{"formula": "AuB₃As₃", "sg": "#6", "xc": "GFN1-xTB (tight binding)", "atomic volume [Å^3/atom]": 18.5}
{"formula": "calcium carbonate", "sg": "#62", "xc": "PET-OMat-S (machine-learned potential)", "atomic volume [Å^3/atom]": 12.9, "experiment": "volume 11.35 Å³/atom (diffraction)"}
{"formula": "zirconium ditelluride", "sg": "#164", "case": "+2% (0001) biaxial strain", "xc": "PBE+D3(BJ)", "atomic volume [Å^3/atom]": 29.0}
{"formula": "NbSiC₂", "sg": "#186", "case": "pressurized to 5 GPa", "xc": "DFT-PBEsol", "atomic volume [Å^3/atom]": 11.9}
{"formula": "cubic perovskite lead zirconium oxide", "case": "input space group Pmmm, No. 47", "xc": "DFT-PBEsol", "atomic volume [Å^3/atom]": 14.1, "experiment": "PbZrO3 (Pbam): volume 14.27 Å³/atom (100 K, diffraction)"}
{"formula": "Ga₃AlN₄", "sg": "#8", "xc": "GFN1-xTB (tight binding)", "atomic volume [Å^3/atom]": 12.8}
{"formula": "HfMoN₂", "sg": "#12", "xc": "DFT-PBEsol", "atomic volume [Å^3/atom]": 10.7}
{"formula": "tin(IV) sulfide", "sg": "#87", "xc": "DFT-PBEsol", "atomic volume [Å^3/atom]": 26.5}
{"formula": "cubic niobium mononitride", "xc": "DFT-r2SCAN", "atomic volume [Å^3/atom]": 10.7, "experiment": "volume 10.52 Å³/atom (diffraction)"}
{"formula": "SnSi3", "sg": "Fmm2", "case": "-0.75% biaxial strain in the (010) plane", "xc": "GFN1-xTB (tight binding)", "atomic volume [Å^3/atom]": 25.3}
{"formula": "RbLaHfZrO₆", "sg": "#8", "xc": "SevenNet-l3i5 (machine-learned potential)", "atomic volume [Å^3/atom]": 14.6}
{"formula": "PdCd₃", "sg": "#221", "xc": "DFT (LDA)", "atomic volume [Å^3/atom]": 17.3}
{"formula": "PtNi₃Ge₄", "sg": "#146", "xc": "DFT-PBEsol", "atomic volume [Å^3/atom]": 13.5}
{"formula": "La4HfTi3O14", "sg": "R-3m", "xc": "PET-MAD-S 1.6+D3(BJ) (machine-learned potential)", "atomic volume [Å^3/atom]": 13.1}
{"formula": "bismuth monoiodide", "sg": "#221", "xc": "r2SCAN+D3(BJ)", "atomic volume [Å^3/atom]": 32.2, "experiment": "BiI (C2/m): volume 39.31 Å³/atom (diffraction)"}
{"formula": "Mg₂LaTe₃F", "sg": "#187", "case": "+0.8% (0001) biaxial strain", "xc": "DFT-PBE", "atomic volume [Å^3/atom]": 26.7}
{"formula": "antifluorite magnesium stannide", "xc": "DFT-PBEsol", "atomic volume [Å^3/atom]": 25.5, "experiment": "volume 25.80 Å³/atom (diffraction)"}
{"formula": "CdHfSb₂", "sg": "#156", "xc": "DFT-PBE", "atomic volume [Å^3/atom]": 30.4}
{"formula": "Pb2HfZrO6", "sg": "P4/mmm", "xc": "SevenNet-0 (machine-learned potential)", "atomic volume [Å^3/atom]": 14.6}
{"formula": "Ni2GaAl2", "sg": "P3m1", "xc": "PET-OMat-S (machine-learned potential)", "atomic volume [Å^3/atom]": 13.8}
{"formula": "Ga₆AlSb₇", "sg": "#160", "xc": "DFT-PBE", "atomic volume [Å^3/atom]": 30.0}
{"formula": "W₂SeTe₃", "sg": "#156", "xc": "rev-vdW-DF2", "atomic volume [Å^3/atom]": 25.0}
{"formula": "Sc₂YN₃", "sg": "#164", "xc": "DFT-PBEsol", "atomic volume [Å^3/atom]": 12.2}
{"formula": "In₆AlAs₇", "sg": "#160", "xc": "PET-MAD-S 1.6+D3(BJ) (machine-learned potential)", "atomic volume [Å^3/atom]": 27.2}